{"formula": "CoMn", "sg": "Pm-3m", "xc": "r2SCAN+SOC", "net moment [μB/atom]": 2.0}
{"formula": "InAlGa2Mn2", "sg": "Amm2", "xc": "r²SCAN", "net moment [μB/atom]": 0.8}
{"formula": "NiCo7Cu2", "sg": "P3m1", "case": "at a pressure of 20 GPa", "xc": "r²SCAN", "net moment [μB/atom]": 1.2}
{"formula": "CoBa2PO6", "sg": "Fm-3m", "xc": "MS-B86bl", "net moment [μB/atom]": 0.4}
{"formula": "Mn2Li2NiO6", "sg": "R3", "xc": "r²SCAN", "net moment [μB/atom]": 0.2}
{"formula": "Ni2Fe3", "sg": "P-3m1", "xc": "rSCAN", "net moment [μB/atom]": 2.1, "measured": "Fe0.6Ni0.4 (alloy, Fm-3m): saturation moment per atom 1.673 μB (5 K, SQUID magnetometry)"}
{"formula": "CoNb", "sg": "R-3m", "xc": "PBEsol+SOC", "net moment [μB/atom]": 0.5}
{"formula": "FeNiCo16", "sg": "C2/m", "xc": "HISS", "net moment [μB/atom]": 1.9}
{"formula": "AgCoY2O6", "sg": "R-3", "case": "in the Y2CoCuO6 lattice", "xc": "HSE06", "net moment [μB/atom]": 0.2}
{"formula": "Mo7Mn", "sg": "P4/mmm", "xc": "LDA", "net moment [μB/atom]": 0.1}
{"formula": "TaMnGaC", "sg": "P-6m2", "xc": "PBEsol", "net moment [μB/atom]": 0.2}
{"formula": "CeRbS2", "sg": "R-3m", "xc": "r2SCAN+SOC", "net moment [μB/atom]": 0.2}
{"formula": "FeCo2Si", "sg": "Pm-3m", "xc": "BEEF-vdW", "net moment [μB/atom]": 1.3, "measured": "FeCo2Si (L2_1, Fm-3m): saturation moment per atom 1.477 μB (10.2 K)"}
{"formula": "AlNiRhMn", "sg": "Pmmm", "case": "in the MnRhNiGa lattice", "xc": "PBEsol", "net moment [μB/atom]": 1.1}
{"formula": "RuLaSrBaO6", "sg": "F-43m", "xc": "PBEsol", "remark": "not the ground state", "net moment [μB/atom]": 0.3}
{"formula": "Au3CuNi2Pt6Rh4", "sg": "P1", "xc": "LDA", "remark": "doubtful", "net moment [μB/atom]": 0.1}